DFT results

[MACE-MPA-0 (machine-learned potential)] Zn3Al2S5Se in R3: elastic stiffness c44 = 23.49 GPa, νH = 0.281, longitudinal acoustic velocity (polycrystalline average) = 4.999 km/s, aggregate shear-wave velocity VS = 2.761 km/s, ΘD (elastic) = 327.1 K
[PET-OMat-S+D3(BJ) (machine-learned potential)] MgScNO in P4/mmm: V/N = 11 A^3/atom
[DFT-LDA] CaGe4O9 in C2: ΔEf = -2.2 eV atom⁻¹
[DFT (PBEsol)] Cu2InBSe4 in I-4: elastic stiffness c13 = 65.15 GPa, elastic stiffness c33 = 108.4 GPa, elastic stiffness c44 = 41.22 GPa, νH = 0.322, longitudinal acoustic velocity (polycrystalline average) = 4.522 km/s, aggregate shear-wave velocity VS = 2.318 km/s
[DFT (r2SCAN)] Tl2Au2Se3S in Amm2, ε_[010] = +2.4%, uniaxial (remark: without LO-TO splitting): highest-frequency Γ mode without LO–TO splitting = 307 cm^-1
[DFT (r2SCAN)] HfPb2 in P4/nmm: lowest zone-center optical phonon frequency (negative if imaginary) = 22.09 cm^-1
[r²SCAN+SOC] Sc4InGaC2 in P-6m2: computed electronic band gap = 0.0 eV
[DFT (PBEsol)] delafossite LaCuO2 in R-3m: V/N = 18 A^3/atom; vs experiment: volume = 18.10 Å³/atom (diffraction)
[PBEsol+D3(BJ)-ATM] ZnSnF6 in Fm-3m: V/N = 16 A^3/atom; vs experiment: ZnSnF6 (R-3): volume = 13.55 Å³/atom (diffraction)
[DFT (r2SCAN)] scheelite-type LuVO4 in I41/a, (110) biaxial strain, ε = -1.2%: V/N = 11 A^3/atom; vs experiment: unstrained LuVO4 (I41/amd): volume = 12.80 Å³/atom (298 K, diffraction)
[rVV10] WVS3Te in P3m1: magnetic moment per atom = 0.1 μ_B/atom
[DFT (PBEsol)] TaV4W in F-43m: density of states within about 0.2 eV of the Fermi energy = 0.374 states/eV per atom, Voigt–Reuss–Hill shear modulus = 93.13 GPa, E_Hill = 246.6 GPa, elastic stiffness c11 = 357.4 GPa, elastic stiffness c12 = 171.8 GPa, elastic stiffness c44 = 93.37 GPa
[AM05] KLaO2 in R-3m: V/N = 18 A^3/atom; vs experiment: volume = 18.49 Å³/atom (diffraction)
[hybrid DFT (HSE06)] MgHfRuAu in F-43m (remark: without LO-TO splitting): highest-frequency Γ mode without LO–TO splitting = 277 cm^-1
[DFT (r2SCAN)] WMoSiGe3 in Cm, under uniaxial strain of +1% in the [100] direction, other dimensions fixed: average nearest-neighbor distance = 2.644 Å, minimum first-shell distance around Ge = 2.625 Å, longest Ge bond length in the first coordination shell = 2.770 Å
[DFT (r2SCAN)] KGaTe2 in I4/mcm: V/N = 33 A^3/atom